Simulation summary

Bi$_{2}$O$_{2}$Se(100) (I4/mmm), t$_{film}$ = 3.9 Å by PBE+D3(BJ) => theoretical bandgap energy 1.6 eV
γ-Co$_{2}$O$_{4}$Si by PBEsol => theoretical bandgap energy 0.0 eV
C (Fmmm), 2D sheet, number of layers: 5 by PBE0 => theoretical bandgap energy 0.0 eV [expt.: C (graphene): band gap = 0.5 eV (monolayer, film, epitaxial layer periodically bonded to SiC substrate, grown at 1360 C; not free-standing graphene, angle-resolved photoemission)]
ordered Zr$_{0.5}$Ti$_{0.5}$O$_{2}$ (Pmn2$_{1}$) by HSE06 => theoretical bandgap energy 5.0 eV [expt.: Zr0.5Ti0.5O2 (alloy, Pbcn): band gap = 3.65 eV (diffuse reflectance at room temperature)]
HfSSe (P-3m1), sheet, 4 layers by PBEsol => theoretical bandgap energy 0.6 eV
3R-MoSe$_{2}$ (R3m), 2D sheet, number of layers: 2 by HSE06@PBE => theoretical bandgap energy 1.6 eV [expt.: MoSe2 (R3m): optical gap = 1.54 eV (nanostructure, 1 layer, photoluminescence)]
Ge$_{3}$PbSi$_{2}$ (I$\bar{4}$m2) by PBEsol => theoretical bandgap energy 0.0 eV
AuCu3-type ScIn3 (Pm-3m), (111) surface, 5.1 Å film by PW91 => theoretical bandgap energy 0.0 eV
Hf$_{2}$S$_{4}$Se$_{2}$Zr (C2/m), 2D sheet, 1-layer slab by HSE06@PBE => theoretical bandgap energy 1.8 eV
Cd2ZnTe3 (Imm2), (010) surface, 6.7 Å film by GLLB-SC => theoretical bandgap energy 2.7 eV
CGeSi$_{2}$(11$\bar{2}$0) (P3m1), t$_{film}$ = 8.5 Å by WC => theoretical bandgap energy 0.0 eV
gamma-CuBr (F-43m), (110) surface, 6.1 Å film by HSE06 => theoretical bandgap energy 2.5 eV [expt.: bulk CuBr (zincblende, F-43m): band gap = 3.1 eV (low-temperature data where available)]